HSE06 hybrid DFT run on La2 Li1 Si2 Zn1 (space group P-6m2, hexagonal) finished: density of states within about 0.2 eV of the Fermi energy = 0.434 states/eV per atom
GGA-PBEsol run on Ag1 Al1 S3 Sn1 Te1 (space group P1, triclinic) finished: frequency of the highest optical mode at Γ in the computed cell = 430.9 cm-1, ΔH_mix relative to AgAlSnTe4 (I-4) and AgAlSnS4 (I-4) = 9.817 meV per atom
PET-MAD-S 1.6+D3(BJ) (machine-learned potential) run on ordered Sr0.5Ca0.5Te (space group P4/mmm, tetragonal) finished: directionally averaged lattice thermal conductivity κ_L at 300 K = 7.776 W/(m·K), κ_L (⊥ c, 300 K) = 7.994 W/(m·K), lattice thermal conductivity in the c direction at 300 K = 7.340 W/(m·K), isotopically pure lattice thermal conductivity κ_pure at 300 K, averaged over x, y and z = 7.952 W/(m·K)
r2SCAN meta-GGA run on Co1 Mn1 P4 (space group P2/m, monoclinic) finished: lowest zone-center optical phonon frequency (negative if imaginary) = 194.1 cm-1
PET-OMat-S (machine-learned potential) run on Fe1 Ga2 Se4 (space group I-4, tetragonal) finished: elastic stiffness constant C44 = 28.00 GPa, Poisson's ratio from the Hill-averaged bulk and shear moduli = 0.266, polycrystalline longitudinal elastic wave velocity v_l = 3.605 km/s, transverse sound velocity v_t of the polycrystalline aggregate = 2.035 km/s, Debye temperature (elastic) = 230.6 K
PET-OMAD-S (machine-learned potential) run on As2 Bi1 Cs1 Zn4 (space group P4/mmm, tetragonal), at 1 GPa (remark: without LO-TO splitting) finished: highest optical phonon frequency at Γ = 226 cm-1
r2SCAN+SOC run on As2 C2 Nb3 Ta1 (space group P3m1, trigonal) finished: E_form = -0.8 eV/atom
rVV10 run on Cd1 Pb1 Se2 (space group R3m, rhombohedral) finished: m_h* (harmonic average over directions) = 0.840 m_0, Hill shear modulus = 9.48 GPa, E_VRH = 26.13 GPa, elastic stiffness constant C11 = 49.04 GPa, elastic stiffness constant C12 = 28.91 GPa
r2SCAN+D3(BJ) run on As2 Ca1 La1 Pd2 (space group P-3m1, trigonal), +3.6% uniaxial strain along [11-20] finished: density of states within about 0.2 eV of the Fermi energy = 0.298 states/eV per atom, uniaxial stress σ (positive in tension) = 3.998 GPa
GGA-PBEsol run on Ba2 Cr1 Nb1 O5 S1 (space group I4mm, tetragonal) (remark: not the ground state) finished: magnetic moment per atom = 0.3 Bohr magnetons per atom
PET-MAD-S 1.6 (machine-learned potential) run on F4 Mg1 Tl2 (space group I4/mmm, tetragonal) finished: elastic stiffness constant C11 = 91.89 GPa, elastic stiffness constant C12 = 33.19 GPa, elastic stiffness constant C13 = 26.65 GPa, elastic stiffness constant C33 = 52.39 GPa, elastic stiffness constant C44 = -1.46 GPa
r2SCAN meta-GGA run on alpha′-digallium trisulfide (space group Cc, monoclinic) finished: V/N = 22 A^3/atom; vs measured: volume = 21.34 Å³/atom (294 K, diffraction)
r2SCAN meta-GGA run on Ba2 Mg1 S3 (space group P-3m1, trigonal) finished: m_h* (harmonic average over directions) = 0.589 m_0
GGA-PBEsol run on La2CuAsS5 (space group Ima2) finished: m_h* (harmonic average over directions) = 0.814 m_0, Hill shear modulus = 37.01 GPa, E_VRH = 94.57 GPa, Poisson's ratio from the Hill-averaged bulk and shear moduli = 0.278, polycrystalline longitudinal elastic wave velocity v_l = 4.760 km/s
r2SCAN+rVV10 run on tetragonal double perovskite Sr2GaSbO6 (remark: doubtful: it includes the strain energy of another functional's geometry) finished: E_form = -2.6 eV/atom
MACE-MPA-0 (machine-learned potential) run on La1 S2 Y1 (space group P4/mmm, tetragonal) finished: E_form = -2.1 eV/atom
r2SCAN meta-GGA run on In1 La1 Se3 (space group Pnma, orthorhombic), on the lattice of LaLuSe3 finished: mean NN distance = 2.775 angstrom, average In-site bond length (6 nearest neighbors) = 2.768 angstrom
r2SCAN meta-GGA run on Si5 Sn1 (space group Cmc21, orthorhombic), on the lattice of GeSi5 finished: calculated minimum direct band gap = 0.426 eV
GGA-PBEsol run on PbGe5 (space group P63mc) finished: lowest zone-center optical phonon frequency (negative if imaginary) = 21.33 cm-1
WC run on CaLaCu (space group Cmcm) finished: V/N = 29 A^3/atom
r2SCAN meta-GGA run on Al2 In1 Ir3 Ru3 Zr3 (space group Imm2, orthorhombic) finished: E_form = -0.9 eV/atom
Stillinger-Weber (force field) run on ordered Hg0.5Zn0.5Te (space group I-42d, tetragonal) finished: lowest zone-center optical phonon frequency (negative if imaginary) = 60.64 cm-1
PET-OMAD-S (machine-learned potential) run on MoP (molybdenum monophosphide) (space group Pnma, orthorhombic) finished: V/N = 14 A^3/atom; vs measured: MoP (P-6m2): volume = 14.35 Å³/atom (diffraction)
PBEsol+D3 run on Br1 C3 N1 (space group P21/m, monoclinic) finished: E_form = 0.8 eV/atom
r2SCAN meta-GGA run on BaPbF6 (barium hexafluoroplumbate(IV)) (space group R-3m, rhombohedral), on the lattice of BaMoF6 finished: lowest zone-center optical phonon frequency (negative if imaginary) = -88.59 cm-1
PBEsol+DMFT run on B2 Ba1 Ir1 Rh1 (space group I-4m2, tetragonal) finished: maximum PM-phase persistent d-shell moment = 0.047 Bohr magnetons, max. d-shell μ_inst = 1.207 Bohr magnetons, mass enhancement m*/m = 1.019
OFR2 run on Fe3 W1 (space group Pm-3m, cubic) finished: density of states within about 0.2 eV of the Fermi energy = 0.890 states/eV per atom, avg. Fermi velocity v_F = 3.408 10⁵ m/s, DOS spin polarization near E_F = -33.17 %, highest spin magnetic moment among all atomic sites = 0.854 Bohr magnetons
PBEsol+DMFT run on Ir1 Rh1 Se6 Sr1 (space group P312, trigonal) finished: maximum PM-phase persistent d-shell moment = 0.052 Bohr magnetons, max. d-shell μ_inst = 1.220 Bohr magnetons, mass enhancement m*/m = 1.021
SevenNet-l3i5 (machine-learned potential) run on Mg8 Ni1 Rh3 (space group C2/m, monoclinic) finished: Hill shear modulus = 26.82 GPa, E_VRH = 71.18 GPa, frequency of the highest optical mode at Γ in the computed cell = 305.9 cm-1, ΔH_mix relative to Mg2Rh (I4/mmm) and Mg2Ni (I4/mmm) = 0.438 meV per atom, Poisson's ratio from the Hill-averaged bulk and shear moduli = 0.327, polycrystalline longitudinal elastic wave velocity v_l = 4.779 km/s
optB88-vdW run on Mg3 Ru1 Sc4 (space group P4/mmm, tetragonal) (remark: doubtful: it includes the strain energy of another functional's geometry) finished: E_form = -0.2 eV/atom
EV93 run on As1 Ba4 Br2 Rh1 (space group P2/m, monoclinic) finished: electron effective mass m* = 0.58 m_0
HSE06 hybrid DFT run on In1 Ni4 Zr1 (space group F-43m, cubic) finished: density of states within about 0.2 eV of the Fermi energy = 0.561 states/eV per atom